First-principles data

At the PBE+D3(BJ) level, W3MoS8 (space group #187) shows an average volume per atom of 17.4 Å^3/atom.
According to rigid-ion Morse (force field), GeSiO4 (space group #173) (P3 site ordering, fraction of unlike pairs = 100%) (remark: doubtful) has an average volume per atom of 18.9 Å^3/atom.
At the PBEsol level, Ga2S2Te (space group #109) ((001)-plane biaxial strain: +3.6%) shows an average volume per atom of 26.4 Å^3/atom.
According to HSE06, tetragonal LaVO4 (space group I41/amd) has a computed electronic band gap of 4.51 eV. When LaVO4 (monoclinic monazite, P21/c) is measured, the band gap is 3.5 eV (powder).
At the RPBE level, SrMgCuSb2 (space group P3m1) shows a formation energy of -0.47 eV per atom.
At the PBE level, GeSi2O6 (space group #5) shows a computed electronic band gap of 4.49 eV.
At the PET-MAD-S 1.6 (machine-learned potential) level, AgAlB4C4 (space group #10) (remark: without LO-TO splitting) shows a top zone-centre optical mode of 1206 cm⁻¹.
At the WC level, NbW (space group #166) shows an average volume per atom of 17.0 Å^3/atom.
According to PBE, Ga5AlP6 (space group Cm) (-2% biaxial strain in the (001) plane) (remark: doubtful) has an electron effective mass m* of 0.35 m₀.
At the PBEsol level, HfNiSi (space group #216) ((001)-plane biaxial strain: -1.5%) shows a computed smallest direct gap of 1.029 eV.
At the PBEsol level, Li2PbSn (space group #123) (uniaxial strain ∥ [110]: +3%) (remark: doubtful: the k-mesh, or the interpolation on it, may be too coarse) shows a density of states within about 0.2 eV of the Fermi energy of 0.389 states/eV per atom and a Fermi velocity averaged over the Fermi surface of 9.986 10⁵ m/s.
According to r²SCAN, NbIr (space group #51) has a density of states within about 0.2 eV of the Fermi energy of 0.917 states/eV per atom and a Fermi velocity averaged over the Fermi surface of 4.271 10⁵ m/s.